Simulation summary

Calculations on NaNdZr2O6 [Fm-3m, No. 225] (at 15 gigapascals) with GGA-PBE yield a volume per atom of 13 Å³ per atom.
With revTPSS, we obtain for Y2InGaS6 [P-6m2, No. 187] (at 6 gigapascals) a volume per atom of 22 Å³ per atom.
Calculations on GdPt2P2 [P4/nmm, No. 129] with PBE+U yield a volume per atom of 18 Å³ per atom.
With MACE-MPA-0 (machine-learned potential), we obtain for Pb3SnZr2O9 [Cmmm, No. 65] a volume per atom of 15 Å³ per atom.
Calculations on Sn4Ge4SeTe7 [Cm] with GGA-PBEsol yield a volume per atom of 28 Å³ per atom.
Calculations on ordered Hf0.75Zr0.25O2 [P-42m, No. 111] (+1% axial strain in the [001] direction) with GGA-PBEsol yield a volume per atom of 11 Å³ per atom.
Calculations on L10 NiCu with WC yield a volume per atom of 11 Å³ per atom.
Calculations on In3GaSb2As2 [P-4m2] with GGA-PBEsol yield a volume per atom of 30 Å³ per atom.
Calculations on ordered Si0.5Sn0.5 [Pm-3m, No. 221] with vdW-DF-cx yield a volume per atom of 21 Å³ per atom.
With rVV10, we obtain for GeScSb3S7 [P3m1, No. 156] a volume per atom of 24 Å³ per atom.
With MACE-MPA-0+D3(BJ) (machine-learned potential), we obtain for Zr4CAs4 [I4/mmm, No. 139] a volume per atom of 25 Å³ per atom.
With GGA-PBEsol, we obtain for ringwoodite (Mg2SiO4) a volume per atom of 9 Å³ per atom. As measured, it has a volume of 9.36 Å³/atom (diffraction).
Calculations on Cd2ZnSeTe2 [P3m1, No. 156] ((0001)-plane biaxial strain: -0.75%) with Stillinger-Weber (force field) yield a volume per atom of 30 Å³ per atom.
With GGA-PBE, we obtain for ZrNbO4 [P4/mmm, No. 123] (+1.6% axial strain in the [001] direction) a volume per atom of 11 Å³ per atom.
Calculations on full-Heusler FeCo2Ge with MACE-MPA-0 (machine-learned potential) yield a volume per atom of 12 Å³ per atom.
Calculations on ScIn3B3 [R3m, No. 160] ((0001)-plane biaxial strain: +4.5%) with GGA-PBEsol yield a volume per atom of 21 Å³ per atom.
Calculations on ZrPt3Se8 [P2/m, No. 10] (at 4 gigapascals) with PBE+D3(BJ) yield a volume per atom of 20 Å³ per atom.
With GGA-PBEsol, we obtain for CrReS6 [P4/m, No. 83] (at 5 gigapascals) a volume per atom of 18 Å³ per atom.
With PET-MAD-S 1.6 (machine-learned potential), we obtain for spinel ZnGa2O4 [Fd-3m, No. 227] (+2.4% axial strain in the [111] direction) a volume per atom of 10 Å³ per atom.
Calculations on PdNiGeSi [Pmn21] with PET-OMAD-S (machine-learned potential) yield a volume per atom of 14 Å³ per atom.
Calculations on CaCeFe2O6 [R32] (at 8 GPa) with CHGNet 0.3.0 (machine-learned potential) yield a volume per atom of 11 Å³ per atom.
With PBE+D3(BJ), we obtain for ordered InSe0.5S0.5 [P3m1, No. 156] a volume per atom of 28 Å³ per atom.
With r²SCAN, we obtain for Ge3C [P3m1] (-1.6% biaxial strain in the (0001) plane) a volume per atom of 17 Å³ per atom.
With r²SCAN, we obtain for CdHg4ZnTe6 [Cm] a volume per atom of 34 Å³ per atom.